First-principles data

crystal	space group	case	functional	remark	result	measured
BeSeO4	I-4	-	LDA	doubtful	directionally averaged hole effective mass (harmonic mean) 2.490 m_e	-
alpha-alane (aluminium hydride)	-	-	r2SCAN	-	unit cell dimension a 4.418 Å; lattice parameter c 11.74 Å; volumetric mass density 1.506 g/cm^3; mean nearest-neighbour (NN) spacing 1.705 Å; average bond length from H to its 2 closest atoms 1.705 Å	a = 4.449, c = 11.804 Å (α), density 1.48 g/cm³
PtCuAl₂	P6̄m2, #187	-	MACE-MPA-0 (machine-learned potential)	-	elastic stiffness constant C44 56.89 GPa; Poisson's ratio (Voigt–Reuss–Hill average) 0.349; polycrystalline longitudinal elastic wave velocity vl 4.502 km s⁻¹; shear sound speed (polycrystalline) 2.170 km s⁻¹; elastic Debye temperature θD 297.3 K	-
TiGaB	P6̄m2, #187	(0001) in-plane biaxial strain of +1%	LDA	without LO-TO splitting	highest-frequency Γ mode without LO–TO splitting 623 cm-1	-
InCrO₂	R3̄m, #166	+1.5% equibiaxial strain in (112̄0), other strain components zero	PBEsol	without LO-TO splitting	highest-frequency Γ mode without LO–TO splitting 490 cm-1	-
Cu₂ZnI₄	I4̄2m, #121	uniaxial strain ∥ [100]: -1%	evGW@r²SCAN	-	calculated energy band gap 3.45 eV	Cu2ZnI4 (I-42m): band gap 3.1 eV (film, optical absorption)
NaLiAg2HfS4	P-42m	+2% biaxial strain in the (001) plane	r2SCAN	-	strain energy Es 4.326 meV/atom; mean in-plane stress (negative in compression) 1.355 GPa	-
RuAlCl₆	R3̄m, #166	uniaxial strain ∥ [0001]: +1%	r2SCAN	not the ground state	net magnetization 0.00 Bohr magnetons per atom	-
AuInS2	I-42d	on the lattice of AgInS2	r2SCAN	without LO-TO splitting	highest-frequency Γ mode without LO–TO splitting 305 cm-1	-
In4SnO8	C2/m	-	r2SCAN	without LO-TO splitting	highest-frequency Γ mode without LO–TO splitting 715 cm-1	-
ScIn₂AlN₄	Cmmm, #65	ε = -3% along [001], all other strain components zero	HSE06	-	calculated lowest direct band-gap energy E_dir 2.391 eV	-
Nb₂ZrTiN₄	P3m1, #156	-	PBEsol	-	softest optical mode frequency at q = 0 (negative if unstable) 108.5 cm-1; e-ph resistivity at room temperature (I ∥ ab) 64.54 μΩ cm; ρc (phonon-limited, 300 K) 36.04 μΩ cm; electron-phonon coupling constant λ 0.721; conduction-electron mean free path at room temperature 3.662 nm	-
SrCaS₂O₈	P3̄m1, #164	-	PBEsol	without LO-TO splitting	highest-frequency Γ mode without LO–TO splitting 1180 cm-1	-
TiAs₂O₆H₂	P3̄, #147	at the lattice parameters of TiAs₂O₆F₂	HSE06+D3(BJ)	-	calculated energy band gap 4.95 eV	-
Au₂Ga₂Se₃Te	R3m, #160	-	rVV10	-	ΔEf -0.07 eV atom⁻¹	-
LaLuCu2O2Se2	P4mm	-1% biaxial strain in the (100) plane	r²SCANh	-	calculated lowest direct band-gap energy E_dir 2.163 eV	-
Pd2CuSn2	C2/m	-	HSE12s	-	electronic DOS in a window of about ±0.4 eV centered on the Fermi energy 0.234 states/eV per atom	-
CoSn₂ (cobalt distannide)	I4/mcm, #140	-	vdW-DF3-opt1	-	electronic DOS in a window of about ±0.2 eV centered on the Fermi energy 0.512 states/eV per atom	-
WAs₂ (tungsten diarsenide)	C2/m, #12	uniaxial strain ∥ [010]: +3%	PET-OMat-S (machine-learned potential)	without LO-TO splitting	highest-frequency Γ mode without LO–TO splitting 283 cm-1	-
Hf2NbAl	P4/mmm	-	WC	-	electronic DOS in a window of about ±0.2 eV centered on the Fermi energy 1.194 states/eV per atom; average band velocity magnitude at EF 2.721 10⁵ m/s	-
Au	R-3m	-	HSE06	-	electronic DOS in a window of about ±0.2 eV centered on the Fermi energy 0.240 states/eV per atom	-
MgSc₂SnN₄	I4̄2m, #121	-	r2SCAN	-	volumetric mass density 4.209 g/cm^3; mean nearest-neighbour (NN) spacing 2.091 Å; unit cell dimension a 4.869 Å; lattice parameter c 9.617 Å; mean bond length between the Sc site and its 4 nearest neighbours 2.096 Å	-
kesterite-type Cu₂ZnGeTe₄	-	uniaxial strain ∥ [100]: -1%	r2SCAN	-	softest optical mode frequency at q = 0 (negative if unstable) 56.27 cm-1	-
MgCaO₂	R3̄m, #166	(0001) in-plane biaxial strain of -2.4%	SevenNet-l3i5 (machine-learned potential)	-	cell volume per atom 11.4 A^3/atom	-